{"compound": "La2FeZnO6", "space_group": "R-3", "system": "at 20 GPa", "method": "r2SCAN-L", "largest atomic spin magnetic moment [Bohr magnetons]": 1.652}
{"compound": "Sr2SnO4", "space_group": "Cmce", "method": "PBE0", "theoretical bandgap [eV]": 5.4, "experiment": "optical gap 4.6 eV (roughly, at an unstated temperature, by optical absorption)"}
{"compound": "PdSeO4", "space_group": "C2/c", "system": "+3.6% uniaxial strain along [100]", "method": "PBEsol", "lowest optical-branch frequency at the BZ center (negative for an imaginary mode) [cm-1]": 95.10, "mean high-frequency relative permittivity": 4.779, "polarization-averaged long-wavelength refractive index": 2.186}
{"compound": "Li3CeBi2", "space_group": "P-3m1", "system": "+0.75% biaxial strain parallel to (10-10)", "method": "HISS", "theoretical bandgap [eV]": 0.4}
{"compound": "RaAuSeF", "space_group": "P4/nmm", "method": "r2SCAN", "hole effective mass (harmonic mean over directions) [m0]": 0.493}
{"compound": "Ta2CrRh9", "space_group": "P-3m1", "method": "PBEsol", "bulk modulus [GPa]": 283}
{"compound": "GeSi9", "space_group": "Imm2", "method": "PET-OMAD-S (machine-learned potential)", "bulk modulus [GPa]": 86}
{"compound": "LaTiSi3", "space_group": "P63/mmc", "method": "PBEsol+DMFT", "largest long-lived d-shell local moment in the paramagnetic state [Bohr magnetons]": 0.080, "maximum instantaneous local moment of a d shell [Bohr magnetons]": 1.609, "mass enhancement m*/m": 1.082}